{"compound": "TaWTe₄ (tantalum tungsten telluride)", "space_group": "P-6m2", "system": "sheared by +0.75% between the [1-100] and [0001] axes", "method": "rev-vdW-DF2", "near-Fermi-level density of states (DOS, window half-width ≈ 0.2 eV) [states/eV per atom]": 0.545, "strain energy [meV per atom]": 0.087, "τ [GPa]": 0.139}
{"compound": "SrCaHf₂O₆ (strontium calcium hafnium oxide)", "space_group": "P4/mmm", "method": "LDA+U", "CBM effective mass [m0]": 0.46}
{"compound": "Cu₂InAlO₄ (copper indium aluminum oxide)", "space_group": "P-3m1", "method": "SevenNet-0 (machine-learned potential)", "G_VRH [GPa]": 37.47, "VRH-averaged elastic modulus E [GPa]": 103.1, "C11 [GPa]": 164.8, "C12 [GPa]": 84.63, "C13 [GPa]": 107.3, "C33 [GPa]": 451.1}
{"compound": "Co5PdGe2Si", "space_group": "Amm2", "method": "GGA-PBEsol", "net spin moment [μB/atom]": 0.46}
{"compound": "SnSiO4", "space_group": "C2221", "method": "GGA-PBE", "Debye temperature from elastic constants [K]": 284.0}
{"compound": "GeIn₂S₂Te₂", "system": "two-dimensional crystal, cell parameters taken from GeBi₂S₂Te₂", "method": "GGA-PBEsol", "⟨dNN⟩ [Å]": 2.752, "height difference Δz between the highest and lowest atoms [Å]": 9.533, "⟨dNN⟩ (In site, 6-fold coordination) [Å]": 2.817}
{"compound": "chalcopyrite AgGaSe₂", "system": "ε_biax = +1.5% in the (001) plane", "method": "PET-MAD-S 1.6+D3(BJ) (machine-learned potential)", "atomic volume [Å3/atom]": 24.5, "experiment": "unstrained AgGaSe2 (I-42d): volume 24.26 Å³/atom (diffraction)"}
{"compound": "TaTiC2", "space_group": "R-3m", "system": "+1.2% uniaxial strain along [1-100]", "method": "GGA-PBE", "near-Fermi-level density of states (DOS, window half-width ≈ 0.2 eV) [states/eV per atom]": 0.302, "Fermi velocity averaged over the Fermi surface [10⁵ m/s]": 6.561, "strain energy [meV per atom]": 2.258, "uniaxial tensile stress (negative in compression) [GPa]": 5.798}
{"compound": "Cd₃ZnSe₄ (cadmium zinc selenide)", "space_group": "P3m1", "method": "WC", "atomic volume [Å3/atom]": 27.3}
{"compound": "CaSrZr₂O₆ (calcium strontium zirconium oxide)", "space_group": "P4/mmm", "method": "GGA-PBE", "lowest zone-centre optic mode frequency (negative when imaginary) [cm^-1]": -147.1}
{"compound": "Tl₂SrPbI₆ (thallium strontium lead iodide)", "space_group": "C2/m", "method": "r²SCAN", "atomic volume [Å3/atom]": 43.1}
{"compound": "SnZrO₃ (tin zirconium oxide)", "space_group": "Pm-3m", "system": "starting from the Pm-3m structure", "method": "RPBE", "computed band-gap energy [eV]": 1.84}
{"compound": "RhIrO₄ (rhodium iridium oxide)", "space_group": "Cmmm", "method": "GGA-PBE", "near-Fermi-level density of states (DOS, window half-width ≈ 0.2 eV) [states/eV per atom]": 0.547}
{"compound": "Ca₂TiSnO₆ (calcium titanium tin oxide)", "space_group": "P4/mmm", "method": "GGA-PBE", "atomic volume [Å3/atom]": 12.6}
{"compound": "CdFeO2", "space_group": "P4/mmm", "system": "on the lattice of MgCdO2", "method": "RPBE", "net spin moment [μB/atom]": 1.01}
{"compound": "Cd₆S₃Se₂Te", "space_group": "Cm", "system": "-0.5% axial strain in the [001] direction", "method": "GGA-PBEsol", "remark": "doubtful: the differences between the cells may be largely numerical noise or rounding", "hole effective mass mh* harmonically averaged over directions [m0]": 0.225}
{"compound": "Cs₂Cd₂Cl₃Br₃", "space_group": "P-6m2", "method": "PET-OMAD-S (machine-learned potential)", "E_f [eV atom⁻¹]": -1.46}
{"compound": "PdPtSbBi", "space_group": "P3m1", "system": "sheared by +1.8% between the [11-20] and [0001] axes", "method": "GGA-PBE", "near-Fermi-level density of states (DOS, window half-width ≈ 0.2 eV) [states/eV per atom]": 0.555, "Fermi velocity averaged over the Fermi surface [10⁵ m/s]": 6.989, "strain energy [meV per atom]": 0.665, "τ [GPa]": 0.521}
{"compound": "CuBiO2", "space_group": "P3m1", "system": "at 8 GPa", "method": "mBJ", "remark": "doubtful", "hole effective mass mh* harmonically averaged over directions [m0]": 2.925}
{"compound": "Cd₂SeTe", "space_group": "P3m1", "method": "MACE-MPA-0 (machine-learned potential)", "structural energy difference relative to the R-3m form [meV per atom]": -165.5}
{"compound": "CSi₇", "space_group": "Pm", "system": "-4.5% axial strain in the [100] direction", "method": "Tersoff (force field)", "atomic volume [Å3/atom]": 16.5}
{"compound": "B₄P₂AsSb", "space_group": "Pmm2", "system": "+1% axial strain in the [001] direction", "method": "PBEsol0", "computed smallest valence-to-conduction band gap at the same k-point [eV]": 2.174}
{"compound": "WMoO₆ (tungsten molybdenum oxide)", "space_group": "Cmm2", "system": "at 3 GPa", "method": "GGA-PBE", "atomic volume [Å3/atom]": 14.1}
{"compound": "WSTe", "space_group": "R3m", "method": "HSE06@PBE", "computed smallest valence-to-conduction band gap at the same k-point [eV]": 1.976}